When trigonal Cd2Hg4S3Se3 (P3m1) is calculated with SCAN, the theoretical band gap is 0.00 eV.
We ran r2SCAN+D3(BJ) on trigonal BeSe (P-3m1) (fixed BeS cell) and found that its directionally averaged hole effective mass (harmonic mean) is 0.444 m_e.
When Cr3CP (Cmcm) (no spin) is calculated with DFT (r2SCAN), the cell volume per atom is 10.4 A^3/atom.
When rhombohedral KNa2YCl6 (R3) is calculated with MVS (remark: doubtful), the electron effective mass is 6.52 m_e.
When orthorhombic AgSbTe2 (Amm2) is calculated with DFT-PBEsol, the polycrystalline longitudinal sound velocity is 3.401 km s⁻¹, the transverse acoustic velocity vT in polycrystalline form is 1.621 km s⁻¹ and the ΘD (elastic) is 181.8 K. In experiments on AgSbTe2 (alloy, Fm-3m), the longitudinal speed of sound is 2.758 km/s (97% dense, ultrasonic pulse-echo) and the transverse speed of sound is 1.629 km/s (97% dense, ultrasonic pulse-echo).
We ran DFT-PBEsol on TiPt3Au2 (Cmmm) (remark: without LO-TO splitting) and found that its highest optical phonon frequency at Γ is 233 1/cm.
When triclinic Co2Cu2In2BiSb (P1) is calculated with SevenNet-l3i5 (machine-learned potential), the cell volume per atom is 17.8 A^3/atom.
When tetragonal InPb2 (I4/mmm) is calculated with DFT (LDA) (remark: without LO-TO splitting), the highest optical phonon frequency at Γ is 90 1/cm.